Simulation summary

PbCdSSe (P3m1) / PBE+U / calculated band gap: 1.03 eV
germanium dioxide (P6_222), lattice parameters set to TiO2 values / r2SCAN meta-GGA / ε(0): 6.4 [measured: unstrained GeO2 (phase not stated): static permittivity = 7.44 (in the basal plane, 298 K, infrared)]
BaYAs (I4/mmm), -1% biaxial strain in the (110) plane / AM05 / cell volume per atom: 27.0 Å3/atom
AlCoCu (Imma), at a pressure of 12 GPa / GGA-PBEsol / cell volume per atom: 11.4 Å3/atom
SiGe (Ama2) / GFN1-xTB (tight binding) (remark: without LO-TO splitting) / maximum zone-center phonon frequency (no LO-TO splitting): 430 cm⁻¹ [measured: Si0.5Ge0.5 (diamond-type random alloy, Fd-3m): highest zone-centre phonon = 490 cm⁻¹ (film, 300 K, Raman scattering)]
potassium monofluorophosphate (Pnma) / PET-OMat-S (machine-learned potential) / cell volume per atom: 17.2 Å3/atom [measured: volume = 16.29 Å³/atom (diffraction)]
FeLa2O6Sc (P4/mmm), lattice parameters set to La2ScAlO6 values / GGA-PBEsol (remark: doubtful) / spin polarization near the Fermi level: -78.47 % / highest spin moment of any atom: 2.097 μ_B
HfO4Sn (P2_1/m), +0.5% isotropic strain within the (010) plane / PET-OMat-S (machine-learned potential) / cell volume per atom: 12.0 Å3/atom
AlAs6Ga2In3 (P31m) / GGA-PBEsol / cell volume per atom: 25.4 Å3/atom
Sn2GeSiO8 (Pmmm), -1% biaxial strain in the (100) plane / MACE-MPA-0 (machine-learned potential) / strain energy per atom: 2.084 meV per atom / mean in-plane normal stress in the tension-positive convention: -3.138 GPa
LiNbS3 (R3c), +1% biaxial strain in the (0001) plane / GGA-PBE / cell volume per atom: 19.9 Å3/atom
BiTaC2 (P63mc) / GGA-PBE (remark: doubtful) / N(E) within ~0.2 eV of EF: 0.208 states/eV per atom
chalcopyrite CuInSe2 (I-42d), +2% uniaxial strain along [001] / GGA-PBE (remark: doubtful) / strain averaged over the two transverse directions: -0.808 %
rock-salt PbSe (Fm-3m) / rev-vdW-DF2 / energy difference ΔE with respect to the Cmcm phase: -44.65 meV per atom
ReS6Sr2V (Fm-3m) / AM05 / N(E) within ~0.2 eV of EF: 0.529 states/eV per atom / spin polarization near the Fermi level: 24.96 % / highest spin moment of any atom: 0.640 μ_B
MoO6Sr2Ti (P4/mmm) / r2SCAN meta-GGA (remark: doubtful: it includes the strain energy of another functional's geometry) / ΔHf: -3.08 eV/atom
Ge2O8TaZr (Pmm2) / MACE-MPA-0 (machine-learned potential) (remark: doubtful: it includes the strain energy of another functional's geometry) / ΔHf: -2.33 eV/atom
AlAsIn4Sb4 (R-3m) / SCAN / N(E) within ~0.2 eV of EF: 0.584 states/eV per atom
ReTe4W (P-6m2) / GGA-PBE / N(E) within ~0.2 eV of EF: 0.600 states/eV per atom
AgCoNiTi (P4mm) / BLYP / magnetic moment: 0.00 μB/atom
BaO6PbSn2 (P4/mmm) / WC / calculated lowest direct bandgap: 1.223 eV
MoSi8TiZr2 (Amm2) / r2SCAN meta-GGA / cell volume per atom: 15.4 Å3/atom
Mo2O12TeW (P4), -2.25% isotropic strain within the (100) plane / GGA-PBEsol / calculated lowest direct bandgap: 0.795 eV
NbVSiGe (Pmmm) / PET-MAD-S 1.6 (machine-learned potential) (remark: without LO-TO splitting) / maximum zone-center phonon frequency (no LO-TO splitting): 338 cm⁻¹